r²SCAN run on Pb3Se2Te (P-3m1) finished: cell volume per atom = 31.0 Å3/atom
PET-OMAD-S (machine-learned potential) run on hexagonal yttrium oxide (P-3m1) finished: cell volume per atom = 13.2 Å3/atom [experiment: Y2O3 (Ia-3): volume 15.07 Å³/atom (298 K, diffraction)]
GGA-PBE run on CN₂NbTa₂ (P-6m2) finished: cell volume per atom = 11.1 Å3/atom
PET-OMAD-S (machine-learned potential) run on thallium iodide (Cmcm) finished: cell volume per atom = 36.8 Å3/atom [experiment: volume 38.86 Å³/atom (diffraction)]
SevenNet-l3i5 (machine-learned potential) run on 3C-silicon carbide (F-43m), biaxially strained by +1% in the (110) plane finished: cell volume per atom = 10.7 Å3/atom [experiment: unstrained SiC (F-43m): volume 10.35 Å³/atom (diffraction)]
PET-OMAD-S (machine-learned potential) run on ordered Ta₀.₅Nb₀.₅ (P4/nmm) finished: cell volume per atom = 17.6 Å3/atom
r²SCAN run on LiO₂Tl (I4₁/amd) finished: cell volume per atom = 11.9 Å3/atom
WC run on rock-salt ZnO (Fm-3m) finished: cell volume per atom = 9.6 Å3/atom [experiment: ZnO (P63mc): volume 11.90 Å³/atom (298 K, diffraction)]
PBE+D3(BJ) run on rock-salt barium telluride (Fm-3m), biaxially strained by -1% in the (110) plane finished: cell volume per atom = 41.9 Å3/atom [experiment: unstrained BaTe (Fm-3m): volume 42.62 Å³/atom (diffraction)]
PET-MAD-S 1.6 (machine-learned potential) run on antimony thiophosphate (I-4) finished: cell volume per atom = 25.3 Å3/atom [experiment: SbPS4 (P-1): volume 25.58 Å³/atom (293 K, diffraction)]
PET-OMAD-S (machine-learned potential) run on ruthenium diselenide (Pa-3), at 6 GPa finished: cell volume per atom = 16.6 Å3/atom [experiment: RuSe2 (Pa-3) at ambient pressure: volume 17.41 Å³/atom (diffraction)]
LDA run on ordered Sn₀.₂₅Si₀.₇₅ (R3m) finished: cell volume per atom = 22.6 Å3/atom